DFT results

HSE06@PBE run on Ta2O5 in I4/mmm, no. 139 finished: calculated smallest direct gap = 3.435 eV; vs experiment: Ta2O5 (Amm2): band gap = 4.0 eV (powder, diffuse reflectance)